First-principles data

Al$_{4}$CuPt$_{5}$ (P4/mmm, tetragonal), on the lattice of Ni5CuAl4 by r2SCAN => theoretical band gap E$_{g}$ 0.00 eV
CdMgGe (F$\bar{4}$3m, cubic), +1.5% uniaxial strain along [111] by HSE06 => theoretical band gap E$_{g}$ 0.00 eV
body-centered cubic V, +2.25% uniaxial strain along [111] by EV93 => mean density of states in a window of roughly ±0.2 eV centred on E$_{F}$ 1.774 states/eV per atom, mean Fermi speed 3.882 10⁵ m/s
MoV$_{3}$C$_{4}$ (P4/mmm, tetragonal) by PBEsol => lowest optical-branch frequency at the BZ center (negative for an imaginary mode) 154.7 cm-1
FrRbNaSb (P-3m1) by HSE06 => compression modulus 10 GPa
MnFe8Pd2Ni (Pmm2), -1.2% uniaxial strain along [001] by PBEsol (remark: doubtful) => unit-cell edge length a 3.580 Å, b 3.638 Å, lattice parameter c 10.66 Å, mass per unit volume 9.248 g/cm³, average nearest-neighbor distance 2.485 Å, distance from palladium to the closest atom in its first coordination shell 2.537 Å
IrAu5 (C2/m) by PBEsol => mean density of states in a window of roughly ±0.2 eV centred on E$_{F}$ 0.607 states/eV per atom, spin polarization P close to the Fermi level -6.38 %, maximum local spin moment 0.333 μB
BiNiAu$_{5}$ (P4/mmm, tetragonal) by HSE06 (remark: without LO-TO splitting) => ω$_{max}$(Γ) 156 cm-1
PdFeOTe (Pmmn), spins up-up-down-down by r2SCAN => mean density of states in a window of roughly ±0.4 eV centred on E$_{F}$ 0.477 states/eV per atom, maximum local spin moment 3.538 μB
LaYSbBi (R3m, rhombohedral) by PBEsol => compression modulus 59 GPa
RuRbTe$_{2}$ (C2/c, monoclinic), at 1.5 GPa by HLE17 => mean density of states in a window of roughly ±0.2 eV centred on E$_{F}$ 0.675 states/eV per atom
MgTe (F-43m), -1.5% uniaxial strain along [111] by PBEsol => theoretical E$_{g}$ (direct) 2.305 eV [lab value: unstrained MgTe (zincblende, F-43m): band gap = 3.4 eV (direct, low temperature)]
InS (Pnnm, orthorhombic), +3% shear strain between [010] and [001] by PBEsol => electron effective mass 0.24 m_e [lab value: unstrained InS (orthorhombic, Pnnm): electron mass = 0.4 m_e]
W$_{8}$Ta$_{2}$Al (C2/m, monoclinic) by PBEsol => mean atomic volume 15.9 Å^3/atom
Cu$_{7}$Co$_{2}$ (P$\bar{3}$1m, trigonal) by SevenNet-l3i5 (machine-learned potential) => mean atomic volume 11.5 Å^3/atom
VKCs$_{2}$Br$_{6}$ (Fm$\bar{3}$m, cubic), on the lattice of Cs2KVCl6 by LDA => total magnetic moment per atom 0.20 μB per atom
FeCoRuGe (P3m1), P3m1 order with 67% unlike pairs by PBEsol+DMFT => highest long-lived on-site d-electron moment in the paramagnetic (PM) phase 2.678 μB, largest instantaneous d-shell magnetic moment 2.862 μB
Zr$_{2}$PbBaO$_{6}$ (Pmm2, orthorhombic) by HSE06 => theoretical band gap E$_{g}$ 4.79 eV
RhCuAg$_{2}$Co$_{2}$ (C2/m, monoclinic) by HSE06 (remark: doubtful: it includes the strain energy of another functional's geometry) => heat of formation 0.12 eV/atom
Al$_{2}$CuMo (P4/mmm, tetragonal), -1.2% biaxial strain in the (100) plane by PBEsol => mean density of states in a window of roughly ±0.2 eV centred on E$_{F}$ 0.636 states/eV per atom, mean Fermi speed 3.335 10⁵ m/s, energy relative to the unstrained structure 2.755 meV atom⁻¹, direction-averaged in-plane stress σ$_{ip}$ (positive for tension) -2.709 GPa
CuCoLa$_{2}$O$_{6}$ (R$\bar{3}$, rhombohedral) by HSE06 => total magnetic moment per atom 0.20 μB per atom
Al$_{2}$Ga$_{2}$Sc$_{3}$N$_{7}$ (R3m, rhombohedral), +1.2% uniaxial strain along [11-20] by HSE06 => mean atomic volume 9.9 Å^3/atom
YB2C (Pmma), on the lattice of UB2C by mBEEF => mean density of states in a window of roughly ±0.2 eV centred on E$_{F}$ 0.227 states/eV per atom
Ir$_{4}$FeLa$_{2}$Si$_{3}$ (P$\bar{4}$m2, tetragonal) by HSE06 (remark: not the ground state) => heat of formation -1.02 eV/atom
Zr2Al3Ni (R-3m) by r2SCAN => mean atomic volume 16.5 Å^3/atom
scheelite-type VScO$_{4}$ (I4$_{1}$/a, tetragonal), +1% biaxial strain in the (001) plane by DD-r²SCANH => theoretical E$_{g}$ (direct) 4.322 eV [lab value: unstrained VScO4 (I41/amd): optical gap = 3.49 eV (77 K, lowest band of the luminescence excitation spectrum)]
P$_{3}$AsS$_{6}$ (P2$_{1}$/m, monoclinic) by r²SCAN+D3(BJ) (remark: doubtful: it includes the strain energy of another functional's geometry) => heat of formation -0.08 eV/atom
AlCa$_{3}$O$_{4}$F (I4/mcm, tetragonal) by r2SCAN => hole eff. mass (directional harmonic avg.) 1.836 m_e
Au$_{3}$Pt$_{4}$Mn$_{2}$Fe$_{3}$ (P2/m, monoclinic) by HISS => mean density of states in a window of roughly ±0.4 eV centred on E$_{F}$ 0.201 states/eV per atom, spin polarization P close to the Fermi level -20.77 %, maximum local spin moment 4.392 μB
SnPt$_{6}$W (P4/mmm, tetragonal) by PBEsol (remark: without LO-TO splitting) => ω$_{max}$(Γ) 181 cm-1
GaAlBP3 (Cm), on the lattice of GaAlBAs3 by LDA => electron effective mass 0.35 m_e
ScInAl2N4 (P4/mmm), on the lattice of ScInGa2N4 by SCAN+rVV10 => theoretical E$_{g}$ (direct) 2.362 eV